ordered Mg₀.₁₂₅Cd₀.₂₅Zn₀.₆₂₅Te (space group P3m1) / r2SCAN / calculated smallest direct gap 1.481 eV
AlNbO4 (space group F-43m), on the lattice of AlVO4 / evGW0@PBEsol / calculated smallest direct gap 7.725 eV
Zn3CdS4 (space group P-43m) / PBEsol / calculated smallest direct gap 1.721 eV [measured: Cd0.25Zn0.75S (alloy, P63mc): band gap 3.2 eV (film, optical absorption)]
GeSb2Se4 (space group R-3m), at 1 GPa / HISS+SOC / calculated smallest direct gap 0.299 eV
VRbBr₆ (space group C2/m), lattice parameters set to CsVBr₆ values / HSE06 / calculated smallest direct gap 1.367 eV
CsNbBr6 (space group R-3m), on the lattice of CsNbCl6 / PBEsol / calculated smallest direct gap 1.048 eV
Al2AsSb (space group Pmm2) / HSE06 / calculated smallest direct gap 1.244 eV
ordered In₀.₅Ga₀.₅S₀.₇₅Se₀.₂₅ (space group P3m1) / rVV10 / calculated smallest direct gap 0.450 eV
BaCsAs (space group P4/nmm), lattice parameters set to CsBaP values / r2SCAN0 / calculated smallest direct gap 2.275 eV
Sc2AlN3 (space group P-3m1), +0.8% biaxial strain in the (0001) plane / HSE06 / calculated smallest direct gap 3.018 eV
Na₂KPO₃S (space group Cm) / DD-RSH-CAM / calculated smallest direct gap 7.720 eV
In₂CdSiN₄ (space group I4̄2m), at 5 GPa / evGW@r2SCAN / calculated smallest direct gap 2.320 eV
barium aluminum niobate (Ba₂AlNbO₆) (space group Fm3̄m) / optB88-vdW / calculated smallest direct gap 2.984 eV
Mg3CdHg2Se6 (space group C2/m) / PBEsol / calculated smallest direct gap 1.232 eV
Cs₆OTe₂ (space group Fm3̄m) / PBEsol / calculated smallest direct gap 1.714 eV
NbSrNO₂ (space group I4cm), [110] axis strained uniaxially by -1% / HSE06 / calculated smallest direct gap 3.022 eV / energy relative to the unstrained cell 1.015 meV/atom / uniaxial stress, positive in tension -2.470 GPa [measured: unstrained NbSrNO2 (alloy, I4/mcm): band gap 1.9 eV (optical absorption edge)]
chalcopyrite AgInSe2 (space group I-42d) / r2SCANh / calculated smallest direct gap 0.985 eV [measured: band gap 1.2 eV]
Ag2InGaSe4 (space group I-4) / r2SCAN / calculated smallest direct gap 0.616 eV [measured: AgGa0.5In0.5Se2 (alloy, I-42d): band gap 1.4 eV (optical transmission edge)]
Al₃P₂Sb (space group P3m1) / TPSS / calculated smallest direct gap 0.942 eV
boron nitride (BN) (space group Fmm2) / rSCAN / calculated smallest direct gap 5.189 eV [measured: BN (hexagonal (layered), P63/mmc): smallest direct gap 6.42 eV (film, 300 K, photocurrent excitation spectroscopy)]
NOClF₄ (space group I4cm), at 3 GPa / HSE06+D3 / calculated smallest direct gap 3.895 eV
ordered In₀.₂₅Al₀.₇₅P₀.₇₅As₀.₂₅ (space group Pm) / DD-RSH-CAM / calculated smallest direct gap 2.453 eV
3R-WS2 (space group R3m), +1.5% shear strain between [1-100] and [11-20] / DD-r2SCANH / calculated smallest direct gap 2.356 eV [measured: unstrained WS2 (3R, R3m): smallest direct gap 2.06 eV (77 K, A exciton transition energy, exciton binding not added)]
Al₅N₂P₃ (space group R3m) / GW (G₀W₀@HSE06) / calculated smallest direct gap 1.241 eV